Calculated properties

When MgZnSn2O6 (R3) (at 8 GPa) is calculated with DFT (PBEsol) (remark: without LO-TO splitting), the top optical phonon is 652 cm⁻¹.

When rock salt SZn is calculated with PET-OMat-S (machine-learned potential), the volume is 17 Å³ per atom. When SZn (10-layer polytype, P63mc) is measured, the volume is 19.76 Å³/atom (diffraction).

When cubic OSZr is calculated with DFT (PBE), the lattice constant a is 5.749 Å, the density is 4.869 g/cm³, the mean distance to the nearest neighbour is 2.262 Å, the shortest distance from O to its first shell of neighbours is 2.098 Å and the longest distance from O to its first shell of neighbours is 2.098 Å. In experiments on it, a = 5.696 Å and the density is 4.87 g/cm³ (cubic).

We ran PBE0 on CuAu-I Ga0.5Al0.5As and found that its computed smallest direct gap is 2.226 eV.

When orthorhombic Mo3NbS8 (Pmm2, orthorhombic) (+3% shear strain between [100] and [001]) is calculated with GFN1-xTB (tight binding) (remark: doubtful: it relaxed to a cell whose proportions differ from the given one's by over 8%), the density of states within about 0.4 eV of the Fermi level is 0.313 states/eV per atom, the energy relative to the unstrained cell is 2.466 meV/atom and the shear stress is 1.524 GPa.

We ran PET-OMAD-S (machine-learned potential) on PbGe11 (P3m1) and found that its lowest optical phonon at the zone centre (negative if imaginary) is 23.38 cm⁻¹.

We ran revTPSS on trigonal AlIn2N6Sc3 (P3m1, trigonal) and found that its hole mass (harmonic mean over directions) is 0.529 m_e.

When tetragonal Al2Ru (I4/mmm, tetragonal) (+2% uniaxial strain along [100]) is calculated with SevenNet-0 (machine-learned potential) (remark: without LO-TO splitting), the top optical phonon is 341 cm⁻¹.

We ran SevenNet-0 (machine-learned potential) on alpha-Cs3Sb2Cl9 (P321) (at 6 GPa) and found that its volume is 27 Å³ per atom. In the lab, Cs3Sb2Cl9 (P321) at ambient pressure shows a volume of 33.68 Å³/atom (diffraction).

When tetragonal AlGa2I2Pd3 (I-4m2, tetragonal) is calculated with PBE+D3(BJ), the volume is 20 Å³ per atom.

When wurtzite MgTe (P63mc) (+2.4% uniaxial strain along [0001]) is calculated with PBE+D3, the energy relative to the unstrained cell is 2.548 meV/atom and the uniaxial stress, positive in tension is 1.058 GPa.

We ran SevenNet-0 (machine-learned potential) on cubic Ba4O12PbSn3 (Im-3m, cubic) and found that its shear modulus (Hill average) is 75.20 GPa, its Young's modulus (Hill average) is 187.6 GPa, its elastic constant C11 is 229.9 GPa, its elastic constant C12 is 70.74 GPa, its elastic constant C44 is 72.40 GPa and its Poisson's ratio (Hill average) is 0.247.

When hexagonal AlNTi2 (P6_3/mmc, hexagonal) (-2.4% biaxial strain in the (0001) plane) is calculated with SevenNet-0 (machine-learned potential), the energy relative to the unstrained cell is 11.03 meV/atom and the mean in-plane stress, positive in tension is -5.647 GPa.

We ran optB88-vdW on cubic Ag4Mg3Sc (Im-3m, cubic) and found that its computed band gap is 0.0 eV.

When hexagonal K3Bi (P63/mmc) (on the lattice of K3Sb) is calculated with HSE06 hybrid DFT, the computed smallest direct gap is 0.635 eV.

When trigonal CN2NbTi2 (P-3m1, trigonal) is calculated with MACE-MPA-0 (machine-learned potential), the bulk modulus is 293 GPa.